Computed values

At the r2SCANh level, Li2Sn2Te3 [R-3m] shows a calculated band gap of 1.19 eV.

According to HSE06, Rb4Ga4Ge19 [P-43n] has a calculated band gap of 1.14 eV.

When LaS (Fm-3m) is measured, the band gap is 0 eV (a metal, no gap). At the r2SCAN level, LaS [P6_3/mmc] shows a calculated band gap of 0.00 eV.

In the lab, Ag3SbS3 (R3c) shows a band gap of 1.84 eV (pyrargyrite, powder, diffuse reflectance spectroscopy). According to r2SCAN+rVV10, pyrargyrite Ag3SbS3 [R3c] has a calculated band gap of 0.94 eV.

According to HSE06, BaXeF8 [P422] has a calculated band gap of 4.48 eV.

According to HSE06, BaLaScZrO6 [Pc] has a calculated band gap of 5.55 eV.

According to r2SCAN+U, Mn2HF3 [P2/m] has a calculated band gap of 3.00 eV.

At the r2SCAN level, CuAlCr2Rh2S8 [Imm2] shows a calculated band gap of 0.76 eV.

Experimentally, SiP (Cmc21) has a band gap of 1.71 eV. At the r2SCAN level, SiP [P4_2/m] shows a calculated band gap of 0.56 eV.

At the r2SCAN+rVV10 level, NdTh4As5 [I4/m] (remark: 4f levels left out) shows a calculated band gap of 0.00 eV.

According to HSE06, Ca2BeSiF2 [P6_3/mmc] has a calculated band gap of 0.99 eV.

At the HSE06 level, CdBe5Te6 [P31m] shows a calculated band gap of 2.74 eV.

According to HSE06, Cu4ZrSe4 [P-43m] has a calculated band gap of 2.53 eV.

According to HSE06, Ag2ZnSiTe4 [Pc] has a calculated band gap of 1.64 eV.

At the DD-RSH-CAM with spin-orbit coupling level, TaOBr3 [P4_2/m] shows a calculated band gap of 4.78 eV.

At the HSE06 level, LiCu3H4 [Pmn2_1] shows a calculated band gap of 2.22 eV.

Experiment gives InS (orthorhombic, Pnnm) a band gap of 2.11 eV (single crystal, 10 K, optical absorption). At the r2SCAN level, InS [Fm-3m] shows a calculated band gap of 0.00 eV.

At the TASK level, LaAuO2 [P2/c] shows a calculated band gap of 2.36 eV.

At the G0W0 with spin-orbit coupling level, Tl2HgSnTe4 [I-42m] shows a calculated band gap of 0.55 eV.

According to HSE06, Gd4Ga2O9 [P2_1/c] has a calculated band gap of 5.23 eV.

At the HSE06 level, NaLiCu2H4 [I-42m] shows a calculated band gap of 1.38 eV.

According to HSE06, GeSiO4 [P2/c] has a calculated band gap of 5.47 eV.

According to HSE06, Pb2HfTiO6 [R3m] has a calculated band gap of 3.90 eV.

At the r2SCANh level, Y2Te3 [Immm] shows a calculated band gap of 1.43 eV.